Computed values

trigonal Sb2GaP2As (space group No. 156) by PBE+D3(BJ) -> atomic volume 27 Å^3/atom
orthorhombic TaRuIrCo (space group No. 47) by LDA -> atomic volume 13 Å^3/atom
Ga2TeSe (space group P-3m1), P-3m1 order with 10% unlike pairs by SevenNet-l3i5+D3(BJ) (machine-learned potential) -> atomic volume 28 Å^3/atom
fluorite-type cobalt disilicide (space group No. 225), +1.2% uniaxial strain along [111] by CHGNet 0.3.0 (machine-learned potential) -> atomic volume 13 Å^3/atom [experiment: unstrained CoSi2 (Fm-3m): volume = 12.87 Å³/atom (diffraction)]
monoclinic TaMo2CN2 (space group No. 8) by PBEsol -> atomic volume 10 Å^3/atom
rock-salt GeS (space group Fm-3m) by rev-vdW-DF2 -> atomic volume 20 Å^3/atom [experiment: GeS (Pnma): volume = 20.48 Å³/atom (diffraction)]
tetragonal TiTaRu2 (space group No. 123) by PBEsol -> atomic volume 15 Å^3/atom
tetragonal LiAl3 (space group No. 139) by RPBE -> atomic volume 17 Å^3/atom
rutile tantalum dioxide (space group No. 136) by PBEsol -> atomic volume 12 Å^3/atom [experiment: TaO2 (I41/a): volume = 11.31 Å³/atom (diffraction)]
tetragonal TiMoCoAl5 (space group No. 123), +1% uniaxial strain along [100] by LDA -> atomic volume 14 Å^3/atom
hexagonal Ge3Sn3N8 (space group No. 174) by PBEsol -> atomic volume 14 Å^3/atom
Sn3CGe2 (space group I-4m2) by MACE-MPA-0 (machine-learned potential) -> atomic volume 24 Å^3/atom